Computed values

SnPbS2 [R-3m] / MACE-MPA-0 (machine-learned potential) / formation energy -0.47 eV per atom
HfZrCl8 [P2], +2% biaxial strain in the (100) plane / PBE+D3(BJ) / energy relative to the unstrained cell 0.343 meV/atom / mean in-plane stress, positive in tension 0.360 GPa
La2Ni7As4 [Pmn21] / PBE / magnetic moment 0.00 μB per atom
Ba2ZrTiO6 [Fm-3m] / PBE / volume 14.0 Å³ per atom
AuGeN [P63mc] / PET-OMat-S (machine-learned potential) (remark: doubtful: it relaxed to a cell whose proportions differ from the given one's by over 8%) / volume 18.5 Å³ per atom
ordered CdSe0.5Te0.5 [P3m1], under 2 GPa / LDA (remark: without LO-TO splitting) / highest zone-center phonon 195 cm⁻¹
Sn6SiC5 [Cm], under 2 GPa / r2SCAN / density of states within about 0.4 eV of the Fermi level 0.258 states/eV per atom
InB2N3 [Cm] / PBE / volume 11.1 Å³ per atom
potarite (PdHg), ε_biax = +4.5% in the (001) plane / PBE / volume 18.2 Å³ per atom; vs expt.: unstrained PdHg (P4/mmm): volume 16.91 Å³/atom (diffraction)
MnZnTiO4 [Imma], -1.5% uniaxial strain along [001] / LDA / density of states within about 0.4 eV of the Fermi level 0.332 states/eV per atom / spin polarisation near the Fermi level 44.41 % / largest spin moment on one atom 4.454 μB
SmMn2Si2 [I4/mmm], -3% biaxial strain in the (001) plane / PBEsol / strain normal to the (001) plane 2.837 %
La2CoO4 [Cmmm] / PBEsol (remark: not the ground state) / volume 12.8 Å³ per atom; vs expt.: La2CoO4 (Cmce): volume 13.50 Å³/atom (diffraction)
BiSb3Se4Te2, two-dimensional (2D) nanosheet, biaxial strain ε_∥ = -0.8% / PBE / ionization energy 5.55 eV
MgHg2N2 [I4/mcm] / PET-OMat-S (machine-learned potential) / formation energy 1.17 eV per atom
full-Heusler Co2CrSi / TPSS / density of states within about 0.2 eV of the Fermi level 0.507 states/eV per atom / mean Fermi velocity 2.215 10⁵ m/s / spin polarisation near the Fermi level 100 % / largest spin moment on one atom 2.064 μB
Na2LiNi3O6 [P-1], ε_biax = -3% in the (010) plane / PBEsol / volume 9.0 Å³ per atom
RbNiFeAs2 [I-4m2] / PET-OMat-S (machine-learned potential) / formation energy -0.35 eV per atom
HfSiS [P4/nmm], +1% biaxial strain in the (001) plane / MACE-MPA-0 (machine-learned potential) / volume 16.8 Å³ per atom; vs expt.: unstrained HfSiS (P4/nmm): volume 16.52 Å³/atom (diffraction)
HfZrNb2O8 [Pmm2], ε_biax = +1% in the (001) plane / PW91 / energy relative to the unstrained cell 3.904 meV/atom / mean in-plane stress, positive in tension 5.259 GPa
CsBiRe2O8 [P-3m1], ε_biax = +1.5% in the (0001) plane / PET-OMAD-S (machine-learned potential) / energy relative to the unstrained cell 0.956 meV/atom / mean in-plane stress, positive in tension 0.463 GPa
SiGe7 [Amm2] / r2SCAN / volume 22.5 Å³ per atom
Sr2ZrPbO6 [P4/mmm] / PBEsol (remark: doubtful: it includes the strain energy of another functional's geometry) / formation energy -2.51 eV per atom
CrNb2CN2 [Immm] / PBEsol / theoretical band gap 0.00 eV
Cd2SSe [P3m1], on the lattice of Hg2SSe / PBEsol / theoretical band gap 0.60 eV
BiYO2Te [I4mm] / PBE+D3(BJ) / lattice constant a 3.940 Å / lattice constant c 12.47 Å / density 7.849 g/cm³ / mean distance to the nearest neighbour 2.493 Å / shortest distance from Te to its first shell of neighbours 3.369 Å / longest distance from Te to its first shell of neighbours 4.341 Å
ordered ZrSi0.75Ge0.25 [P2/m] / PW91 / density of states within about 0.2 eV of the Fermi level 0.412 states/eV per atom
magnesia [R-3m] / rigid-ion Morse (force field) / volume 9.6 Å³ per atom; vs expt.: MgO (Fm-3m): volume 9.28 Å³/atom (77 K, diffraction)
CuZn2ScSe4 [I-42m], -3% biaxial strain in the (001) plane, other dimensions held / PET-OMAD-S (machine-learned potential) / energy relative to the unstrained cell 17.91 meV/atom / mean in-plane stress, positive in tension -4.461 GPa
CaF2 [Fm-3m], +2.4% biaxial strain in the (001) plane / PBEsol (remark: without LO-TO splitting) / highest zone-center phonon 325 cm⁻¹; vs expt.: unstrained CaF2 (fluorite, Fm-3m): highest zone-centre phonon 323 cm⁻¹ (single crystal, 300 K, Raman spectroscopy)
Al4P2AsSb [Pmm2], under 8 GPa / revTPSS / volume 21.1 Å³ per atom
Au2PdIn [P4/mmm], ε_biax = -2% in the (001) plane / PET-MAD-S 1.6 (machine-learned potential) / volume 17.3 Å³ per atom
SnNiBr4, two-dimensional (2D) nanosheet / HSE03 / theoretical band gap 1.83 eV